DFT results

| compound | symmetry | system | method | remark | result | expt. |
|---|---|---|---|---|---|---|
| MgScSe2I | I-4m2 | at 6 GPa | PET-OMAD-S+D3(BJ) (machine-learned potential) | - | volume 25 Å³ per atom | - |
| Mg2PbSe2S | Cmc2_1 | - | optB88-vdW | - | theoretical smallest direct gap 2.443 eV | - |
| CSi7 | R3 | - | GFN1-xTB (tight binding) | - | volume 17 Å³ per atom | - |
| CdZnPbGeO6 | R3 | - | DFT-PBEsol | - | formation energy -1.3 eV per atom | - |
| ordered W0.5Mo0.5S2 | P-6m2 | - | B3LYP | - | theoretical band gap 1.8 eV | W0.5Mo0.5S2 (alloy, P63/mmc): band gap = 1.4 eV (photoluminescence at ambient conditions) |
| Ag2ZnGeS4 | I-42m | - | SevenNet-0 (machine-learned potential) | - | formation energy -0.4 eV per atom | Ag2ZnGeS4 (phase not stated): formation enthalpy = -449.2 kJ/mol (298 K) |
| IrNiCu4Ga4 | P4mm | - | PW91 | - | formation energy -0.1 eV per atom | - |
| ordered BaFe2S1.5Se1.5 | Amm2 | +4.5% [010]/[001] shear strain | WC | doubtful | density of states within about 0.4 eV of the Fermi level 0.705 states/eV per atom; energy relative to the unstrained cell 3.184 meV/atom; shear stress 1.117 GPa | - |
| anatase titania | I4_1/amd | - | DFT-HSE06 | - | theoretical band gap 3.5 eV | band gap = 3.2 eV (anatase) |
| Ba2TiSnO6 | P4/mmm | +1.2% uniaxial deformation along [001] | DFT-r2SCAN | - | electron effective mass 0.39 electron masses | - |
| TiCrN2 | P2/m | - | MACE-MPA-0 (machine-learned potential) | without LO-TO splitting | highest zone-center phonon 474 cm⁻¹ | - |
| In3Sn | I4/mmm | - | DFT-PBEsol | - | formation energy 0.0 eV per atom | - |